Simulation summary

Crystal & Symmetry & Case & experiment & Functional & Remark & Top optical phonon [cm-1] \\
\hline
Al7As2Sb5 & R3m & +2% uniaxial strain along [11-20] & - & r²SCAN & without LO-TO splitting & 364 \\
Cu2ZnPbSe4 & I-4 & at 6 GPa & - & GGA-PBEsol & without LO-TO splitting & 248 \\
In3Ga4P6As & R3m & +3% biaxial strain in the (0001) plane & - & GGA-PBEsol & without LO-TO splitting & 362 \\
α-AuO2F6 & - & - & - & rVV10 & without LO-TO splitting & 1653 \\
In5GaAs3P3 & P3m1 & - & - & GGA-PBEsol & without LO-TO splitting & 325 \\
Rb2PI5 & I4mm & - & - & BLYP+D3(BJ) & without LO-TO splitting & 310 \\
Ga2Se2S & Cm & -4.5% biaxial strain in the (100) plane & - & r2SCAN+D3(BJ) & doubtful; without LO-TO splitting & 387 \\
La3O4At & P4/mmm & - & - & r2SCAN+D3(BJ)-ATM & without LO-TO splitting & 513 \\
SiO2 & Cc & - & SiO2 (P42/mnm): highest zone-centre phonon 966.2 cm⁻¹ (Raman) & r²SCAN & without LO-TO splitting & 1251 \\
27R-SiC & - & +3% uniaxial strain along [1-100], other dimensions held & unstrained SiC (3C (zinc blende), F-43m): highest zone-centre phonon 797.5 cm⁻¹ (292 K, FTIR reflectance) & GGA-PBEsol & without LO-TO splitting & 921 \\
Zr2VAuN & P4/mmm & - & - & MACE-MPA-0 (machine-learned potential) & without LO-TO splitting & 474 \\
NbCo2Cu & Fm-3m & +1.5% biaxial strain in the (001) plane & - & HSE & without LO-TO splitting & 250 \\